DFT results

Compound	Space group	Case	Method	Remark	Result	measured
Sc2TiN3	Immm	-	HSE12s	-	density of electronic states g(E) within roughly 0.2 eV on either side of the Fermi level 0.187 states/eV per atom	-
Sr2PbO4	#55	-	hybrid DFT (HSE06)	-	theoretical minimum direct band gap 2.836 eV	optical gap 1.75 eV (roughly, at room temperature, by diffuse reflectance, on a powder)
CaSO4	#63	-	DFT (r2SCAN)	-	volume 13.8 Å3/atom	volume 12.72 Å³/atom (diffraction)
InAlBP3	Cm	-	DFT (PBEsol)	-	volume 18.4 Å3/atom	-
MgMnPd4Au2N2	I4/mmm	-	hybrid DFT (HSE06)	not the ground state	formation energy per atom -0.22 eV/atom	-
LaHI2	#160	-	PET-MAD-S 1.6+D3(BJ) (machine-learned potential)	-	isotropic shear modulus μ (Hill approximation) 13.23 GPa; polycrystalline Young's modulus (Hill) 32.91 GPa; elastic tensor component C11 66.66 GPa; elastic tensor component C12 16.16 GPa; elastic tensor component C13 6.39 GPa; elastic tensor component C33 25.32 GPa	-
La2Cu2In	#71	-	DFT (r2SCAN)	-	K0 62 GPa	-
YAlGa	P-6m2	-	GAM	doubtful: it relaxed to a cell whose proportions differ from the given one's by over 8%; without LO-TO splitting	top zone-centre optical mode 349 1/cm	-
PbSiO3	#221	-3% equibiaxial strain in (001)	DFT (r2SCAN)	-	strain energy per atom 17.33 meV/atom; mean in-plane stress (negative in compression) -9.544 GPa	-
Hf4InGeN2	#187	-	PET-OMat-S (machine-learned potential)	without LO-TO splitting	top zone-centre optical mode 513 1/cm	-
Li2MgSnSe4	#82	-	DFT (r2SCAN)	-	theoretical band-gap energy 2.30 eV	Li2MgSnSe4 (orthorhombic): band gap 2.62 eV
Ga5AlN2Sb4	#156	-	DFT (PBEsol)	-	volume 22.6 Å3/atom	-
Sb2S3	#14	-0.8% equibiaxial strain in (010)	r2SCAN+D3(BJ)	-	length of lattice vector a 4.218 Å; lattice parameter b 9.862 Å; c-axis lattice parameter 13.05 Å; density 4.378 g cm⁻³; average nearest-neighbor distance 2.464 Å; minimum first-shell distance around Sb 2.433 Å	unstrained Sb2S3 (Pnma): density 4610 kg/m³
Rh3Al	#221	-	hybrid DFT (HSE06)	-	theoretical band-gap energy 0.00 eV	-
In3P2Sb	#44	-	optB88-vdW	-	formation energy per atom -0.16 eV/atom	-
RbNaCdTe2	#119	-	hybrid DFT (HSE06)	-	theoretical minimum direct band gap 1.835 eV	-
MgCdZn3S5	#160	-2% equibiaxial strain in (0001)	DFT (PBEsol)	-	volume 20.3 Å3/atom	-
PbGe7	R3	-	PET-OMat-S (machine-learned potential)	-	elastic tensor component C44 29.36 GPa; Hill-averaged Poisson ratio 0.233; polycrystalline longitudinal sound velocity 3.681 km s⁻¹; isotropic aggregate VS 2.173 km s⁻¹; θD from the mean sound velocity 249.2 K	-
chalcopyrite AgGaS2	I-42d	-1.5% biaxial strain in the (001) plane	MS0	-	volume 21.4 Å3/atom	unstrained AgGaS2 (I-42d): volume 21.15 Å³/atom (diffraction)
CdHgZn2S4	#82	-	DFT (PBEsol)	-	K0 69 GPa	-
Ba4CoCuO6	#12	-	DFT (PBEsol)	without LO-TO splitting	top zone-centre optical mode 628 1/cm	-
In5P4Sb	Cm	-	r2SCAN+D3(BJ)+SOC	-	theoretical band-gap energy 0.39 eV	-
SrNiSi2	#12	-	DFT (r2SCAN)	-	density of electronic states g(E) within roughly 0.4 eV on either side of the Fermi level 0.341 states/eV per atom	-
Al3Ru2	#164	at the lattice parameters of Al3Ni2	AM05	-	density of electronic states g(E) within roughly 0.2 eV on either side of the Fermi level 0.272 states/eV per atom	-